Simulation summary

FePtB in Fmmm
functional: MACE-MPA-0 (machine-learned potential)
volume per atom: 11 A^3/atom

GaBiO4 in P3121, biaxial ε∥ = +1.5%, (0001) plane
functional: DFT (PBE)
volume per atom: 17 A^3/atom

rock-salt PbTe in Fm-3m
functional: PET-OMat-S (machine-learned potential)
volume per atom: 35 A^3/atom
observed: volume 33.61 Å³/atom (298 K, diffraction)

Hf4ZrCN4 in R3m, -1.2% uniaxial strain along [1-100]
functional: PET-OMat-S (machine-learned potential)
volume per atom: 12 A^3/atom

PdCuCo4 in P4/mmm
functional: MACE-MPA-0 (machine-learned potential)
volume per atom: 15 A^3/atom

TiNbN2 in P4/mmm
functional: PET-OMAD-S (machine-learned potential)
volume per atom: 10 A^3/atom

ordered W0.875Mo0.125 in C2/m, biaxial ε∥ = +1.2%, (001) plane
functional: PET-OMAD-S (machine-learned potential)
volume per atom: 16 A^3/atom

ordered Ge2.5Si0.5N4 in Pm, [010] axis strained uniaxially by +0.75%
functional: PET-OMAD-S (machine-learned potential)
volume per atom: 12 A^3/atom

VCrSe2 in C2/m, [010] axis strained uniaxially by +2.4%
functional: DFT (PBE)
volume per atom: 18 A^3/atom

TaNbW5Mo in R3m
functional: PET-OMat-S (machine-learned potential)
volume per atom: 17 A^3/atom

FeNiCl4 in C2/m, [010] axis strained uniaxially by +1.6%
functional: rev-vdW-DF2
volume per atom: 20 A^3/atom

anatase TiO2 in I41/amd, biaxial ε∥ = -3%, (001) plane
functional: rigid-ion Morse (force field)
volume per atom: 11 A^3/atom
observed: unstrained TiO2 (I41/amd): volume 11.17 Å³/atom (diffraction)